First-principles data

formula; space group; system; measured; method; volume per atom [A^3/atom]
wurtzite magnesium monoxide; -; -; MgO (Fm-3m): volume 9.34 Å³/atom (diffraction); rigid-ion Morse (force field); 12
cubic BAs; F-43m; +2.4% uniaxial strain along [001]; unstrained BAs (F-43m): volume 13.63 Å³/atom (diffraction); LDA; 14
hcp elemental cadmium; -; at p = 3 GPa; Cd (P63/mmc) at ambient pressure: volume 21.59 Å³/atom (diffraction); r²SCAN; 21
AgAl3; P-6m2; -; -; PET-OMAD-S (machine-learned potential); 16
CsBr2F; P4/mmm; +1% biaxial strain in the (001) plane; -; r²SCAN; 34
zinc blende gallium monophosphide; -; at p = 8 GPa; GaP (F-43m) at ambient pressure: volume 20.24 Å³/atom (diffraction); PBE; 19
matlockite-type BaClF; -; at p = 1.5 GPa; BaClF (P4/nmm) at ambient pressure: volume 23.56 Å³/atom (diffraction); PET-OMAD-S (machine-learned potential); 22
C2SiZr; R3m; -; -; r²SCAN; 13
ordered Ta0.5Nb0.5; Pm-3m; -; -; PBE; 18
hexagonal rhenium diboride; P63/mmc; +0.5% [0001] uniaxial strain; unstrained ReB2 (P63/mmc): volume 9.08 Å³/atom (diffraction); PBE; 9
CsCl-type RuSc; -; -; volume 16.43 Å³/atom (diffraction); PBE; 17
YIr2Si2; I4/mmm; -; YIr2Si2 (P4/nmm): volume 16.12 Å³/atom (293 K, diffraction); MACE-MPA-0 (machine-learned potential); 17